Crystal; Symmetry; Case; Method; Remark; Result; expt.
rhombohedral Au₃Sr; R-3m; (11-20) surface plane, 11.7 Å slab; DFT (r2SCAN); -; work function 4.06 eV; -
hexagonal Ag₂CO₃ (silver(I) carbonate); P-6; Si replacing C (site 1 of 3), substitution level 1/6; DD-r2SCANH; -; "theoretical widest gap near the Fermi level 2.524 eV; theoretical gap between filled and empty levels 2.524 eV"; undoped Ag2CO3 (monoclinic, P21/m): band gap 2.5 eV
cubic RuOsTiSi; F-43m; -; DFT (PBEsol); -; energy of mixing from TiRu2Si and TiOs2Si in the Fm-3m structure -1.977 meV/atom; -
rhombohedral Ni₂ZrCaSb₂; R3m; (11-20) surface plane, 8.7 Å slab; r2SCAN+rVV10; -; electron affinity 3.60 eV; -
CaRhSn2; Cmcm; -; DFT (r2SCAN); -; "lattice constant a 4.350 Å; lattice constant b 10.92 Å; lattice constant c 7.488 Å; density 7.105 g/cm³; mean distance to the nearest neighbour 2.799 Å; shortest distance between two atoms 2.726 Å"; a = 4.341, b = 10.817, c = 7.488 Å (X-ray diffraction, on the paper's own axes)
monoclinic AlIn₃As₂Sb₂; Cm; Se replacing Sb (site 1 of 4), substitution level 1/8; PET-MAD-S 1.6 (machine-learned potential); -; substitution energy -0.78 eV; -
MgSc3Au2; Pmc21; -; DFT (PBEsol); -; density of states within about 0.4 eV of the Fermi level 0.717 states/eV per atom; -
cubic Pd₁₃Te₃; Fd-3m; -; MN15-L; -; density of states within about 0.4 eV of the Fermi level 0.511 states/eV per atom; -
monoclinic Ga₂AlLi₃S₆; Cm; -; SevenNet-l3i5 (machine-learned potential); -; bulk modulus 57 GPa; -
tetragonal Al₃NiPt₄Y₂; P-4m2; neutral Al vacancy (8-fold site), 30 atoms per supercell, pure elements as reference; DFT (PBEsol); -; formation energy 2.46 eV; -
thoreaulite (SnTa₂O₆); -; Cr replacing Ta, substitution level 1/8; hybrid DFT (HSE06); doubtful: differences from other cells or methods may come from unequal k-meshes, smearings or other settings; largest spin moment on one atom 1.733 μB; -
rhombohedral CsAuF₆ (cesium hexafluoroaurate(V)); R-3; (11-20) surface plane, 11.9 Å slab; DFT (r2SCAN); -; ionization potential 9.14 eV; -
monoclinic Al₂Ag₂Se₃S; C2; -; WC; doubtful: it includes the strain energy of another functional's geometry; formation energy -0.63 eV per atom; -
tetragonal Co₈Ti; I4/mmm; (101) surface plane, 9.5 Å slab; DFT (r2SCAN); doubtful; theoretical band gap 0.00 eV; -
monoclinic BiCuO₂; C2/m; (010) surface plane, 5.4 Å slab; hybrid DFT (HSE06); -; theoretical band gap 2.16 eV; -
triclinic Ga₃BNAs₃; P1; neutral Ga on the As site (next to 4 Ga), simulation box of 32 atoms; hybrid DFT (HSE06); -; density of states within about 0.4 eV of the Fermi level 0.091 states/eV per atom; -
rhombohedral Al₄InAs₄Sb; R3m; (11-20) surface plane, 6.2 Å slab; DFT (r2SCAN); -; surface energy 0.74 J/m²; -
Sn₂HfS₂Se₄; -; neutral Se vacancy (next to 2 Hf and 1 Sn) in a sheet, simulation box of 27 atoms; r2SCAN+rVV10; -; electron affinity 5.31 eV; -
orthorhombic AlGaIn₂PAs₃; Fmm2; -; DFT (r2SCAN); -; "density 4.872 g/cm³; mean distance to the nearest neighbour 2.481 Å; lattice constant a 8.246 Å; lattice constant b 8.259 Å; lattice constant c 23.30 Å; mean distance from In to its 4 nearest neighbours 2.611 Å"; -
orthorhombic Ga₆ZnMg₅; Immm; In replacing Mg (site 1 of 3), substitution level 1/15; DFT-LDA; -; density of states within about 0.4 eV of the Fermi level 0.348 states/eV per atom; -
Nb2Pt3S6Se4; P3m1; neutral S vacancy (site 1 of 6), 45-atom cell; r2SCAN+D3(BJ); -; density of states within about 0.4 eV of the Fermi level 0.230 states/eV per atom; -
orthorhombic MgSiN2; Pna21; Ge substituting for N (site 2 of 2), 1 in 16; SevenNet-l3i5 (machine-learned potential); -; substitution energy 6.70 eV; -
tetragonal RuVNb₄; P4/mmm; Pt replacing Ru, substitution level 1/4; hybrid DFT (HSE06); -; substitution energy 0.08 eV; -
rhombohedral Zn₆Ir₂Mg; R-3m; -; DFT (r2SCAN); -; volume 13.9 Å³ per atom; -
monoclinic ZnPd₅; C2/m; -; DFT (r2SCAN); -; bulk modulus 176 GPa; -
A15 PtTi₃; -; Mg replacing Pt, substitution level 1/8; DFT (r2SCAN); -; "lattice constant a 5.049 Å; mean distance from the doped site to its 12 nearest neighbours 2.909 Å; change in volume per atom 1.595 %"; -
12H-CdI2; P-3m1; sheet, 1 layer; rev-vdW-DF2; -; electron affinity 4.11 eV; -
rammelsbergite (nickel diarsenide); -; (100) surface plane, 11.8 Å slab; r2SCAN+rVV10; -; density of states within about 0.2 eV of the Fermi level 0.301 states/eV per atom; -
tetragonal Al₄NiPtCu₂; P4/mmm; -; MACE-MPA-0 (machine-learned potential); -; formation energy -0.51 eV per atom; -
tetragonal Cu₂LaMg₆; P4/mmm; -; SevenNet-l3i5 (machine-learned potential); -; formation energy -0.10 eV per atom; -
cubic Co₂Nb; Fd-3m; Mn replacing Nb, substitution level 1/8; DFT (r2SCAN); -; "density of states within about 0.4 eV of the Fermi level 1.028 states/eV per atom; spin polarisation near the Fermi level -14.36 %; net spin moment of the cell 29.45 μB; largest spin moment on one atom 3.663 μB"; -
MgZn2O3; C2221; (110) surface, 8.6 Å film; SOGGA; -; electron affinity 4.67 eV; -